First-principles data

Formula & Space group & Functional & Remark & Energy of formation [eV/atom] & measured \\
\hline
In5Sn2 & C2/m & LDA & doubtful: it includes the strain energy of another functional's geometry & 0.02 & - \\
Al$_{4}$In$_{3}$AsP$_{6}$ & R3m, No. 160 & WC & doubtful: it includes the strain energy of another functional's geometry & -0.39 & - \\
AlPt$_{2}$Sc$_{2}$ & Immm, No. 71 & PET-OMat-S (machine-learned potential) & - & -1.13 & - \\
CoGe$_{2}$ (cobalt digermanide) & C2/m, No. 12 & r2SCAN & - & 0.02 & - \\
AuK$_{2}$Rb$_{2}$Br$_{2}$Cl & P2/m, No. 10 & PBEsol & - & -1.43 & - \\
Cr$_{2}$GaNaO$_{8}$ & C2/m, No. 12 & PBEsol & - & -1.88 & - \\
chalcostibite copper antimony disulphide & - & LAK & doubtful: it includes the strain energy of another functional's geometry & -0.35 & formation enthalpy = -0.3288 eV/atom (powder, 298 K, EMF with a Cu+ solid electrolyte) \\
TcSr$_{2}$O$_{4}$ & I4/mmm, No. 139 & r2SCAN+rVV10 & doubtful: it includes the strain energy of another functional's geometry & -2.62 & - \\